Simulation summary

Calculations on tetragonal Cu3Ni4 in No. 139 (biaxially strained by -1.5% in the (001) plane) with r2SCAN yield a volume of 10.8 Å³ per atom.
Calculations on hexagonal In3NiRh2Y3 in No. 189 with PBEsol (remark: doubtful) yield a density of states within about 0.2 eV of the Fermi level of 0.571 states/eV per atom.
With LDA, we obtain for MgPb3S3Se in R3m a calculated smallest direct gap of 0.538 eV.
With BLYP, we obtain for YAg2Si2 in I4/mmm an energy of formation of -0.27 eV per atom.
With HSE06, we obtain for monoclinic BiKSSe in No. 10 a volume of 29.0 Å³ per atom.
With PBEsol, we obtain for monoclinic ordered CsRbTe0.5Se0.5 in No. 11 (remark: doubtful: it relaxed to a cell whose proportions differ from the given one's by over 8%) an energy of formation of -1.03 eV per atom.
Calculations on hexagonal NiPdBa2Sb2 in No. 187 with GAM yield a net moment of 0.07 μB per atom.
With r2SCAN, we obtain for trigonal Zr2C in No. 164 a density of 6.163 g/cm³, a mean distance to the nearest neighbour of 2.303 Å, a lattice constant a of 3.331 Å, a lattice constant c of 5.453 Å and a mean distance from the Zr site to its 3 nearest neighbours of 2.303 Å.
Calculations on MnCr2O8 in P-3 (spins up-up-down) with LDA yield a largest spin moment on one atom of 2.182 μB and an energy relative to the parallel start of 4.002 meV per Mn atom.
Calculations on trigonal SnCu2S3 in No. 164 (constrained to the Cd2SnS3 lattice) with WC yield a density of states within about 0.2 eV of the Fermi level of 0.210 states/eV per atom.
With rVV10, we obtain for 2H-WS2 in P63/mmc (+1.2% shear strain between [11-20] and [1-100]) (remark: doubtful) a mean electron mass of 0.56 electron masses.
With r2SCAN, we obtain for tetragonal ordered Zr2.5Ti1.5CoAg3 in No. 107 (under 2.5 GPa) a density of states within about 0.4 eV of the Fermi level of 0.889 states/eV per atom, a spin polarisation near the Fermi level of 18.86 % and a largest spin moment on one atom of 1.387 μB.
With PET-OMAD-S+D3(BJ) (machine-learned potential), we obtain for monoclinic C3H9ISn in No. 11 a volume of 12.2 Å³ per atom.
In the lab, Pt3Mn (Pm-3m) shows a volume of 14.83 Å³/atom (diffraction). With PET-OMat-S (machine-learned potential), we obtain for tetragonal Pt3Mn in No. 123 (remark: not the ground state) a volume of 14.2 Å³ per atom.
With PBE0, we obtain for triclinic C16H11N3 in No. 2 (under 2 GPa) a calculated smallest direct gap of 3.090 eV.
Calculations on monoclinic CuSr2P2O8 in No. 12 with HSE06 yield an onset of strong absorption (10 per μm) of 4.340 eV, a reflectance at 589 nm of 5.935 %, a refractive index at 589 nm of 1.644, an extinction coefficient at 589 nm of 0.000, a refractive index at 193 nm of 1.648 and an extinction coefficient at 193 nm of 0.131.